Computed values

Ge2Sb4SeTe7 (Pm), I substituting for Te (site 2 of 7), 1 in 14 by SCAN (remark: doubtful: it includes the strain energy of another functional's geometry) -> substitution energy E_sub 0.20 eV
MgZn7SeTe7 (Cm), neutral Zn vacancy (site 1 of 7), 32-atom cell, from the pure elements by PBEsol (remark: doubtful: it relaxed to a cell whose proportions differ from the given one's by over 8%) -> ΔEf 2.20 eV
Ag2Te3 (Immm), (010) surface, 13.0 Å thick layer by PET-OMAD-S (machine-learned potential) -> surface energy γ 0.41 J/m^2
shandite-type Rh3Pb2S2 by PBEsol -> electronic density of states near the Fermi level (within about 0.4 eV) 0.501 states/eV per atom
Fe3Pt6MnNi2 (C2/m) by rev-vdW-DF2 (remark: not the ground state) -> magnetization M 1.38 μB per atom
Cs2OsO2F4 (C2/m), (010) surface, 9.5 Å thick layer by HSEsol+SOC -> theoretical electronic band gap 2.61 eV
TiCu3AgAl (Amm2) by OFR2 (remark: doubtful: it includes the strain energy of another functional's geometry) -> E_form -0.13 eV per atom
Mo2S2SeTe (C2/m) by LDA -> effective mass of electrons 0.78 m_0
SrLaZn2Si2 (P-3m1), (11-20) surface, 10.5 Å film by r²SCAN+D4 -> electronic density of states near the Fermi level (within about 0.2 eV) 0.485 states/eV per atom
La8P4SeS2 (C2/m) by r²SCAN+D4 -> electronic density of states near the Fermi level (within about 0.4 eV) 0.547 states/eV per atom, formation energy referenced to the C2/m phases of La8P4S3 and La8P4Se3 -0.709 meV/atom
LaZnAl (Imm2), (100) surface, 9.2 Å thick layer by HSE06 -> work function 3.41 eV
ordered Zr0.5Ti0.5O2 (P-42_1m), (100) surface, 11.8 Å thick layer by MACE-MPA-0 (machine-learned potential) -> surface energy γ 0.73 J/m^2
PdAu6Cu (P4/mmm), neutral Au-on-Cu antisite, periodic cell with 32 atoms by r²SCAN -> electronic density of states near the Fermi level (within about 0.4 eV) 0.292 states/eV per atom
CoNi2 (Immm), (001) surface, 14.7 Å thick layer by r²SCAN (remark: doubtful: it includes the strain energy of another functional's geometry) -> surface energy γ 2.53 J/m^2
BaAl2O4 (P6_322), H replacing O (5-fold site), 1 of 24 replaced by r²SCAN -> theoretical largest Eg near the Fermi energy 3.836 eV, theoretical energy gap between occupied and unoccupied states 0.335 eV; vs experiment: BaAl2O4 (P63): optical gap = 6.5 eV (roughly, at 10 K, by ultraviolet excitation spectroscopy, on a powder)
Pt2Bi3Te (P-3), Pd replacing Pt (next to 6 Bi), 1 of 12 replaced by rev-vdW-DF2 (remark: doubtful) -> electronic density of states near the Fermi level (within about 0.4 eV) 0.455 states/eV per atom
Sc3Zn4Si2 (P-62m) by r²SCAN -> electronic density of states near the Fermi level (within about 0.2 eV) 0.343 states/eV per atom
Zr6CN2 (P-31m), (10-10) surface, 4.9 Å thick layer by r²SCAN -> work function 3.03 eV
KTiPSe5 (C2/m), (110) surface, 13.5 Å thick layer by TASK -> theoretical electronic band gap 1.49 eV
Zn2AlTe4 (P-42m) by r²SCAN+rVV10 -> electronic density of states near the Fermi level (within about 0.4 eV) 0.525 states/eV per atom
NiAgF2 (R-3m) by PBEsol (remark: doubtful) -> electronic density of states near the Fermi level (within about 0.2 eV) 0.384 states/eV per atom, spin polarisation of the electronic states near the Fermi level -81.34 %
CaY2Cu (P4/mmm), (110) surface, 12.4 Å thick layer by HSEsol+SOC -> work function 3.04 eV
ZrAuIn (P-62m), (10-10) surface, 12.4 Å thick layer by LDA (remark: doubtful: it includes the strain energy of another functional's geometry) -> surface energy γ 1.88 J/m^2
Nb5Si4 (P6_3/mcm), As replacing Si (8-fold site), 1 of 16 replaced by r²SCAN+SOC -> electronic density of states near the Fermi level (within about 0.4 eV) 0.524 states/eV per atom
1T-NbTe2, Ti replacing Nb, 1 of 9 replaced by r²SCAN+D3(BJ) -> substitution energy E_sub -0.98 eV
K3YCl6 (R-3), F substituting for Cl, 1 in 18 by LDA (remark: doubtful: it includes the strain energy of another functional's geometry) -> substitution energy E_sub -2.04 eV
TiNbMo2 (P4/mmm), Ag replacing Mo, 1 of 16 replaced by r²SCAN-L (remark: doubtful: it includes the strain energy of another functional's geometry) -> substitution energy E_sub 0.48 eV
Ta2W3MoN6 (Cm), neutral Ta-on-W antisite (site 3 of 3), 36-atom cell, chemical potentials of the pure elements by HSE06 (remark: doubtful: it includes the strain energy of another functional's geometry) -> ΔEf -2.37 eV
PtAg3 (C2/m), (010) surface, 5.7 Å film by HSE06 -> electronic density of states near the Fermi level (within about 0.2 eV) 0.190 states/eV per atom
cubic perovskite KFeF3, O replacing F, 4.17% O doping by r²SCAN -> electronic density of states near the Fermi level (within about 0.4 eV) 0.236 states/eV per atom, spin polarisation of the electronic states near the Fermi level -100 %, total magnetic moment per cell 33 μB, maximum local spin moment 3.680 μB
VRhSb (F-43m), neutral vacant vanadium site, periodic cell with 24 atoms by r²SCAN+rVV10 (remark: doubtful) -> electronic density of states near the Fermi level (within about 0.4 eV) 0.528 states/eV per atom, spin polarisation of the electronic states near the Fermi level 64.00 %, total magnetic moment per cell 2.998 μB, maximum local spin moment 1.047 μB
RuRh2NiAl4 (P4mm), neutral vacant Al site (next to 6 Al, 4 Rh and 4 Ru), periodic cell with 32 atoms by r²SCAN -> average nearest-neighbor outward relaxation at the defect site -0.021 Å, displacement d_max of the most displaced host atom 0.072 Å